Computed values

At the PBE level, orthorhombic FeYB4 (Pbam) shows a volume of 9.4 Å³ per atom.

According to PBEsol, orthorhombic Ta3N5 (tantalum(V) nitride) (Imm2) ((001) biaxial strain, ε = +3%) has a volume of 11.9 Å³ per atom. In the lab, unstrained Ta3N5 (Cmcm) shows a volume of 12.73 Å³/atom (diffraction).

According to SevenNet-l3i5 (machine-learned potential), orthorhombic Ga4O4TeSe (Cmmm) has a formation energy of -0.94 eV per atom.

At the PBEsol level, orthorhombic MoW (Imma) shows a calculated band gap of 0.00 eV.

At the EAM (force field) level, Ni2AgCuAl2 (Amm2) (+1.2% biaxial strain in the (001) plane) (remark: doubtful: it relaxed to a cell whose proportions differ from the given one's by over 8%) shows a volume of 16.8 Å³ per atom.

At the SevenNet-0 (machine-learned potential) level, Co4GeP (P-6m2) shows a volume of 11.1 Å³ per atom.

At the r2SCAN level, a sheet of VReS4 (+4.5% uniaxial strain along a shortest lattice vector) shows an energy relative to the unstrained cell of 20.90 meV/atom and a uniaxial stress, positive in tension of 5.026 N/m.

According to r2SCAN, rhombohedral Al2Se3 (aluminium selenide) (R3) has a calculated band gap of 1.58 eV. In the lab, Al2Se3 (defect wurtzite, P63mc) shows a band gap of 3.1 eV (300 K).

According to PBE, monoclinic In4BP5 (Cm) ((001) biaxial strain, ε = +2%) (remark: doubtful: the gap is so narrow that the bands may be inverted) has an electron effective mass of 0.28 electron masses.

At the optB88-vdW level, rhombohedral HfGeSi4N8 (R3m) ((10-10) biaxial strain, ε = -2%) shows an electron effective mass of 0.37 electron masses.

According to PBE+D3(BJ), TaWS4 (P-6m2) (-1.5% biaxial strain in the (0001) plane) has a strain normal to the (0001) plane of 0.348 %.

According to PET-OMat-S (machine-learned potential), trigonal Ni3CoSi2 (P-3m1) has a lowest optical phonon at the zone centre (negative if imaginary) of 137.9 cm⁻¹.